Computed values

Crystal  Symmetry  Functional  Result  measured
intermetallic BaPt  Pm-3m  PBE  net moment 0.0 μB/atom  -
CsCuTeS3  P213  r2SCAN+rVV10  net moment 0.0 μB/atom  -
LaB6  Pm-3m  r2SCAN  energy of formation -0.6 eV/atom  formation enthalpy = -400.4 kJ/mol (298 K, solution calorimetry in Pt)
rhenium gallium silicide Re10Ga11Si9  P2  r2SCAN  volume 14 Å³/atom  -
Si: silicon with 1 B, 1 P and 1 H added, and 1 Si removed, in charge state +1, structure 575b39  -  r2SCAN  energy from the start -1.61 eV  -
SrGaO(BO3)  Pccn  r2SCAN  volume 14 Å³/atom  volume = 14.18 Å³/atom (diffraction)
intermetallic AgBe71  P-62m  r2SCAN  net moment 0.0 μB/atom  -
mercury aluminum sulfide HgAl2S4  I-4  r2SCAN  volume 23 Å³/atom  volume = 22.07 Å³/atom (diffraction)